compound	symmetry	system	method	result	measured
Pb3Sn2SeTe4	I4/mmm	-	r2SCAN meta-GGA	length of lattice vector a 4.531 Å; c lattice constant 32.00 Å; density 7.323 g/cm³; mean nearest-neighbor separation 3.154 Å; minimum nearest-neighbour distance 3.047 Å	-
Na2Ca2C3O9	Amm2	substitutional Cl on the O site (site 3 of 4), 5.56% Cl doping	HSE06 hybrid DFT	length of lattice vector a 5.040 Å; b-axis length 11.04 Å; c lattice constant 7.075 Å; average distance from the dopant atom to the nearest neighboring atom 2.726 Å; relative change in mean atomic volume 0.748 %	-
Nb2Te	C2/m	substitutional S on the Te site (site 2 of 2), 1/12 substitution	r2SCAN meta-GGA	length of lattice vector a 14.61 Å; b-axis length 3.545 Å; c lattice constant 9.586 Å; average nearest-neighbor distance at the 6-coordinate dopant site 2.644 Å; relative change in mean atomic volume -1.146 %	-
K3MoO3F3	R3	substitutional S on the O site, 1/12 substitution	HSE06 hybrid DFT	length of lattice vector a 6.255 Å; c lattice constant 15.73 Å; average distance from the dopant atom to the nearest neighboring atom 2.234 Å; relative change in mean atomic volume 2.816 %	-
In2GeGa2Te5	Cm	-	r2SCAN meta-GGA	length of lattice vector a 7.433 Å; b-axis length 4.277 Å; c lattice constant 17.75 Å	-
In4Ga2PAs5	C2	substitutional Pb on the In site (next to 3 As and 1 P), 1/12 substitution	r2SCAN meta-GGA	length of lattice vector a 5.935 Å; b-axis length 17.96 Å; c lattice constant 5.941 Å; average nearest-neighbor distance at the 4-coordinate dopant site 2.743 Å; relative change in mean atomic volume 1.455 %	-
Be12Fe	I4/mmm	substitutional Pt on the Fe site, 1/4 substitution	DFT (PBEsol)	length of lattice vector a 7.140 Å; c lattice constant 4.078 Å; average nearest-neighbor distance at the 20-coordinate dopant site 2.640 Å; relative change in mean atomic volume 1.320 %	-
Hf10VSnSb4	C2	substitutional W on the Hf site (6-fold site), 1/20 substitution	r2SCAN meta-GGA	length of lattice vector a 12.29 Å; b-axis length 10.98 Å; c lattice constant 5.571 Å; average nearest-neighbor distance at the 6-coordinate dopant site 2.801 Å; relative change in mean atomic volume -1.312 %	-
Al2Te3	I41md	substitutional Si on the Al site, 1/12 substitution	r2SCAN meta-GGA	length of lattice vector a 7.777 Å; c lattice constant 11.83 Å; average nearest-neighbor distance at the 4-coordinate dopant site 2.664 Å; relative change in mean atomic volume -0.429 %	-
K2H2Co3V2O10	C2/m	-	DFT (PBEsol)	length of lattice vector a 14.95 Å; b-axis length 5.805 Å; c lattice constant 5.153 Å	-
Y4IrIn	F-43m	-	r2SCAN meta-GGA	length of lattice vector a 13.69 Å	-
Y5Si3	P63/mcm	Pd substituting for Y (8-fold site), 5% Pd	r2SCAN meta-GGA	length of lattice vector a 8.480 Å; c lattice constant 6.302 Å; average nearest-neighbor distance at the 8-coordinate dopant site 2.945 Å; relative change in mean atomic volume -1.074 %	-
Ca2AgCu3P4	P-4m2	-	r2SCAN meta-GGA	length of lattice vector a 4.082 Å; c lattice constant 9.969 Å	-
YIr2	P63/mmc	Ta substituting for Y, 25% Ta	r2SCAN meta-GGA	length of lattice vector a 5.273 Å; c lattice constant 8.664 Å; average nearest-neighbor distance at the 16-coordinate dopant site 3.124 Å; relative change in mean atomic volume -2.369 %	-
Pb5SnSSe5	P1	substitutional Sb on the Pb site (site 4 of 5), 1/15 substitution	r2SCAN meta-GGA	length of lattice vector a 4.312 Å; b-axis length 8.710 Å; c lattice constant 9.696 Å; average nearest-neighbor distance at the 6-coordinate dopant site 3.001 Å; relative change in mean atomic volume -0.632 %	-
full-Heusler TiPd2Sn	-	-	r2SCAN meta-GGA	length of lattice vector a 6.418 Å; density 9.532 g/cm³; mean nearest-neighbor separation 2.779 Å; minimum nearest-neighbour distance 2.779 Å	a = 6.335 Å (cubic MnCu2Al-type full Heusler, 300 K, powder XRD)
Pd2In3	P-3m1	substitutional Nb on the Pd site, 16.7% Nb doping	r2SCAN meta-GGA	length of lattice vector a 4.615 Å; c lattice constant 5.578 Å; average nearest-neighbor distance at the 11-coordinate dopant site 2.923 Å; relative change in mean atomic volume 3.037 %	-
Ba2LaHfO6	C2/m	substitutional Zr on the Hf site, 1/4 substitution	r2SCAN meta-GGA	length of lattice vector a 10.66 Å; b-axis length 6.152 Å; c lattice constant 6.227 Å; average nearest-neighbor distance at the 6-coordinate dopant site 2.101 Å; relative change in mean atomic volume 0.211 %	-
Ta2Co	I4/mcm	-	r2SCAN meta-GGA	length of lattice vector a 6.081 Å; c lattice constant 4.964 Å	a = 6.116, c = 4.969 Å (diffraction)
CdZn7S6Se2	P1	P substituting for Se (next to 4 Zn), 1 in 4	r2SCAN meta-GGA	length of lattice vector a 3.852 Å; b-axis length 6.764 Å; c lattice constant 13.38 Å; average nearest-neighbor distance at the 4-coordinate dopant site 2.321 Å; relative change in mean atomic volume -0.870 %	-
FeAl6	Cmcm	-	r2SCAN meta-GGA	length of lattice vector a 7.374 Å; b-axis length 6.410 Å; c lattice constant 8.687 Å	a = 7.437 Å (diffraction, on the paper's own axes)
Li2YScSe4	P2/m	Pb substituting for Sc, 1 in 4	r2SCAN meta-GGA	length of lattice vector a 6.872 Å; b-axis length 3.995 Å; c lattice constant 6.922 Å; average nearest-neighbor distance at the 6-coordinate dopant site 2.915 Å; relative change in mean atomic volume 2.023 %	-
Au8ZnAl2	P-1	-	DFT (PBEsol)	length of lattice vector a 4.831 Å; b-axis length 5.797 Å; c lattice constant 7.374 Å; density 15.31 g/cm³; mean nearest-neighbor separation 2.622 Å; minimum nearest-neighbour distance 2.553 Å	-
CrRu3Al2	Cmmm	-	r2SCAN meta-GGA	length of lattice vector a 4.183 Å; b-axis length 12.56 Å; c lattice constant 5.995 Å; density 8.630 g/cm³; mean nearest-neighbor separation 2.559 Å; average distance between Cr and its 8 nearest neighbours 2.561 Å	-